Task: estimate the rMS-RPBEl result for a neutral Ge-on-Pt antisite (next to 12 Pt) in Pt7Ge [Fm-3m] (32-atom cell).
Answer: density of states within about 0.4 eV of the Fermi energy 0.834 states/eV per atom

Q: What does HSE12s give for Ba2GeO2Te2(110) surface [P21/m, #11] (9.3 Å film)?
A: The electron affinity χ is 1.79 eV.

Task: estimate the DFT (r2SCAN) result for MgIn2P2(10-10) surface [P63/mmc, #194] (6.8 Å film).
Answer: surface formation energy 1.19 J/m^2

Task: estimate the DFT (r2SCAN) result for a neutral O interstitial in NbMo6 [R-3] (35-atom cell, Nb-rich).
Answer: defect formation energy -0.28 eV

Q: What does DFT (r2SCAN) give for Ta_{V} (4-fold site) in K3V5O14 [P31m, #157] (1 in 10)?
A: The a-axis length is 8.707 Å, the unit-cell edge length c is 5.066 Å, the mean distance between the dopant and its 4 nearest neighbours is 1.844 Å and the volume change per atom is 1.502 %.

Q: What does r²SCAN+D3(BJ) give for Rh8Al(110) surface [I4/mmm, #139] (5.7 Å film)?
A: The work function Φ is 4.79 eV.

Q: What does DFT (r2SCAN) give for Sc6NiGa2 [P-62m, #189]?
A: The density of states within about 0.4 eV of the Fermi energy is 0.793 states/eV per atom, the spin polarisation near the Fermi level is 36.64 % and the largest on-site spin moment is 0.374 Bohr magnetons.

Q: What does DFT (r2SCAN) give for Nb2NiPt [C2/m, #12]?
A: The density of states within about 0.4 eV of the Fermi energy is 0.897 states/eV per atom.

Task: estimate the HISS result for Al_{Ga}[0] (site 4 of 4) in Ga4Al3N7 [Cm, #8] (28-atom cell).
Answer: calculated largest eigenvalue gap in the neighborhood of the Fermi level 5.006 eV and calculated energy of the lowest unoccupied state relative to the highest occupied state 5.006 eV

Task: estimate the rSCAN result for v_{P}[0] (site 6 of 6) in InGa3Al2P6 [Pmm2, #25] (24-atom cell, from the pure elements) (remark: doubtful: it includes the strain energy of another functional's geometry).
Answer: defect formation energy 3.92 eV

Q: What does DFT (r2SCAN) give for TiTa2Se4(010) surface [C2/m, #12] (8.5 Å film)?
A: The work function Φ is 4.32 eV.

Q: What does DFT-PBEsol give for Ti2CAs [P63/mmc]?
A: The elastic stiffness constant C33 is 313.5 GPa, the elastic stiffness constant C44 is 157.9 GPa and the isotropic Poisson ratio (VRH) is 0.294.

Q: What does PET-OMat-S (machine-learned potential) give for VAgAl2(110) surface [P4/mmm, #123] (7.8 Å film)?
A: The surface formation energy is 1.41 J/m^2.

Task: estimate the DFT (r2SCAN) result for Te substituting for Mo (site 1 of 2) in β-MgMoO4 [C2/m] (1 in 4).
Answer: photon energy at which the absorption coefficient reaches 10 μm⁻¹ 4.408 eV, R(589 nm) 11.79 %, n(589 nm) 2.046, imaginary refractive index (589 nm) 0.000, n(193 nm) 1.887 and imaginary refractive index (193 nm) 0.594

Task: estimate the PET-OMat-S (machine-learned potential) result for Mn4Ir2Co4CuAuAl4 [I-42m].
Answer: bulk modulus B0 168 GPa

Task: estimate the DFT-PBEsol result for SrAgSi [I-4m2].
Answer: density of states within about 0.4 eV of the Fermi energy 0.540 states/eV per atom

Task: estimate the AM05 result for Nb3MoN4 [P-6m2, #187].
Answer: density of states within about 0.4 eV of the Fermi energy 0.341 states/eV per atom

Task: estimate the DFT-PBEsol result for Ca2CuAgCoO2S2 [I-4m2, #119].
Answer: density of states within about 0.4 eV of the Fermi energy 0.404 states/eV per atom, spin polarisation near the Fermi level -74.51 % and E_mix (ref. Ca2Cu2CoO2S2 and Ca2Ag2CoO2S2, both I4/mmm) 26.81 meV atom⁻¹

Q: What does DFT-PBEsol give for Hf3PtCu2Zn3 [P-62m, #189]?
A: The density of states within about 0.2 eV of the Fermi energy is 0.802 states/eV per atom, the GH is 57.06 GPa, the E_VRH is 151.9 GPa, the elastic stiffness constant C11 is 235.3 GPa, the elastic stiffness constant C12 is 95.69 GPa and the elastic stiffness constant C13 is 133.4 GPa.

Task: estimate the DFT (r2SCAN) result for Al5GaN2As4 [Cm].
Answer: atomic volume 18.3 Å3/atom

Task: estimate the DFT (LDA) result for a neutral Pt vacancy in SnPtS4 [P3m1] (24-atom cell).
Answer: calculated energy of the lowest unoccupied state relative to the highest occupied state 0.152 eV

Task: estimate the PET-OMat-S (machine-learned potential) result for a neutral Al-on-Ga antisite in GaAlBN3 [Cmc21] (24-atom cell, from the pure elements).
Answer: defect formation energy -1.95 eV

Task: estimate the DFT-PBEsol result for Bi_{Ti} (next to 3 C and 1 N) in Ti8C3N2 [C2/m, #12] (1 in 16).
Answer: energy of substitution 5.81 eV

Task: estimate the BEEF-vdW result for PtCuGa4 [P4/mmm].
Answer: density of states within about 0.2 eV of the Fermi energy 0.321 states/eV per atom

Task: estimate the DFT (r2SCAN) result for Rh_{W} in beta-WP2 (1 in 12).
Answer: density of states within about 0.4 eV of the Fermi energy 0.185 states/eV per atom

Task: estimate the DFT-PBEsol result for NbRu3Ni2Al4 [Amm2, #38].
Answer: density of states within about 0.4 eV of the Fermi energy 0.480 states/eV per atom

Task: estimate the hybrid DFT (HSE06) result for Y2RuIn3(10-10) surface [P63/mmc, #194] (5.0 Å film).
Answer: calculated bandgap energy 0.00 eV

Task: estimate the MACE-MPA-0+D3(BJ) (machine-learned potential) result for ZrSiO4 [I41/amd, #141].
Answer: GH 94.02 GPa, E_VRH 245.3 GPa, elastic stiffness constant C11 378.2 GPa, elastic stiffness constant C12 68.78 GPa, elastic stiffness constant C13 144.4 GPa and elastic stiffness constant C33 436.5 GPa
When ZrSiO4 (I41/amd) is measured, the shear modulus is 109 GPa (zircon, single crystal, 298 K, isotropic average, nonmetamict), the Young's modulus is 207 GPa (zircon, ceramic, sintered, 5-15% porosity), the C11 is 424.3 GPa (zircon, single crystal, 298 K, nonmetamict), the C12 is 68.1 GPa (single crystal, 295 K, adiabatic), the C13 is 149 GPa (zircon) and the C33 is 489.6 GPa (zircon).

Q: What does DFT (r2SCAN) give for Al3BP4 [Cm, #8]?
A: The ρ is 2.470 g cm⁻³, the mean nearest-neighbour (NN) spacing is 2.179 Å, the a-axis length is 12.32 Å, the b is 3.684 Å, the unit-cell edge length c is 6.478 Å and the angle between the a and c axes of the conventional cell is 99.39 degrees.

Q: What does DFT (r2SCAN) give for LuScV2O8 [I-4, #82] (remark: doubtful)?
A: The reciprocal of the direction-averaged inverse hole effective mass is 1.965 m₀.

Q: What does DFT-PBEsol give for the (11-20) surface of Sr3Ni3Ga4 [R3m] (5.1 Å film)?
A: The surface formation energy is 1.08 J/m^2.

Q: What does DFT (r2SCAN) give for CaTiN2 [Pmmn, #59]?
A: The a-axis length is 3.634 Å, the b is 3.904 Å and the unit-cell edge length c is 7.530 Å.
As measured, CaTiN2 (Pmmn) has a = 3.613 Å (293 K, diffraction, on the paper's own axes).